First-principles data

chalcopyrite ZnSiSb2; GW (G0W0 from r²SCAN); calculated direct gap E_g^dir: 1.40 eV; quasiparticle weight at the valence band maximum: 0.77; quasiparticle renormalization factor Z at the CBM: 0.78; calculated band gap in the presence of spin-orbit coupling: 1.06 eV; calculated direct gap E_g,dir with spin-orbit coupling included: 1.24 eV
GeAsTe3 [P-31m]; hybrid DFT (HSE06); calculated direct gap E_g^dir: 0.80 eV; calculated band gap in the presence of spin-orbit coupling: 0.53 eV; calculated direct gap E_g,dir with spin-orbit coupling included: 0.58 eV
PtCs2BrCl5 [I4mm]; hybrid DFT (HSE06); calculated direct gap E_g^dir: 3.00 eV; calculated band gap in the presence of spin-orbit coupling: 2.82 eV; calculated direct gap E_g,dir with spin-orbit coupling included: 2.83 eV
Bi2NiMnO6 (bismuth nickel manganese oxide) [R3]; r²SCAN+U; calculated direct gap E_g^dir: 1.42 eV; calculated band gap in the presence of spin-orbit coupling: 1.25 eV
2H-molybdenum sulfide selenide [P6_3mc]; hybrid DFT (HSE06); calculated direct gap E_g^dir: 1.96 eV; calculated band gap in the presence of spin-orbit coupling: 1.35 eV; vs expt.: MoSeS (P3m1): optical gap 1.68 eV (film, 1 layer, photoluminescence)
Sr6YMnB6O18 [P-1]; hybrid DFT (HSE06); calculated direct gap E_g^dir: 3.04 eV
LiGe3SbTe5 [R3m]; hybrid DFT (HSE06); calculated direct gap E_g^dir: 1.07 eV; calculated band gap in the presence of spin-orbit coupling: 0.66 eV; calculated direct gap E_g,dir with spin-orbit coupling included: 0.75 eV
KPd2Se3 [R-3m]; hybrid DFT (HSE06); calculated direct gap E_g^dir: 1.20 eV; calculated band gap in the presence of spin-orbit coupling: 1.07 eV; calculated direct gap E_g,dir with spin-orbit coupling included: 1.07 eV
NaRa3RuO6 [R-3c]; hybrid DFT (HSE06); calculated direct gap E_g^dir: 2.89 eV
RhF3 (rhodium trifluoride) [Cmc2_1]; DFT (r2SCAN); calculated direct gap E_g^dir: 1.07 eV
Tl2TeOF4 [Cmcm]; hybrid DFT (HSE06); calculated direct gap E_g^dir: 4.59 eV; calculated band gap in the presence of spin-orbit coupling: 4.29 eV; calculated direct gap E_g,dir with spin-orbit coupling included: 4.38 eV
NaVIO6 [P312]; hybrid DFT (HSE06); calculated direct gap E_g^dir: 2.89 eV; calculated band gap in the presence of spin-orbit coupling: 2.80 eV
Ba4OF6 [P6_3mc]; hybrid DFT (HSE06); calculated direct gap E_g^dir: 5.35 eV; calculated band gap in the presence of spin-orbit coupling: 5.25 eV
SnAuLaTe3 [Cmcm]; hybrid DFT (HSE06); calculated direct gap E_g^dir: 1.29 eV; calculated band gap in the presence of spin-orbit coupling: 0.50 eV; calculated direct gap E_g,dir with spin-orbit coupling included: 1.13 eV
hexagonal lithium cadmium borate; hybrid DFT (HSE06); calculated direct gap E_g^dir: 4.19 eV; calculated band gap in the presence of spin-orbit coupling: 3.88 eV
FeTaO4 (iron(III) tantalate) [Pnc2]; hybrid DFT (HSE06); calculated direct gap E_g^dir: 3.78 eV; calculated band gap in the presence of spin-orbit coupling: 3.74 eV
YbRb2Te2 [Ibam]; r²SCAN+rVV10; calculated direct gap E_g^dir: 0.49 eV; calculated band gap in the presence of spin-orbit coupling: 0.17 eV
Bi3InS6 [Cmc21]; hybrid DFT (HSE06); calculated direct gap E_g^dir: 2.23 eV; calculated band gap in the presence of spin-orbit coupling: 1.46 eV; calculated direct gap E_g,dir with spin-orbit coupling included: 1.54 eV
Sn2PbRb2Se4 [C2/m]; r²SCAN+rVV10; calculated direct gap E_g^dir: 1.02 eV; calculated band gap in the presence of spin-orbit coupling: 0.86 eV
PtFr2Po2 [Immm]; r²SCAN+rVV10; calculated direct gap E_g^dir: 1.29 eV; calculated band gap in the presence of spin-orbit coupling: 0.48 eV; calculated direct gap E_g,dir with spin-orbit coupling included: 1.02 eV
ScCmGe2O7 [C2]; DFT (r2SCAN); calculated direct gap E_g^dir: 3.47 eV
PtMgBi2O6 [P2_1/c]; hybrid DFT (HSE06); calculated direct gap E_g^dir: 2.90 eV; calculated band gap in the presence of spin-orbit coupling: 2.60 eV; calculated direct gap E_g,dir with spin-orbit coupling included: 2.74 eV
CsNaLiH3 [Cmcm]; DFT (r2SCAN); calculated direct gap E_g^dir: 3.69 eV
CrCsP2OS6 [C2]; hybrid DFT (HSE06); calculated direct gap E_g^dir: 1.35 eV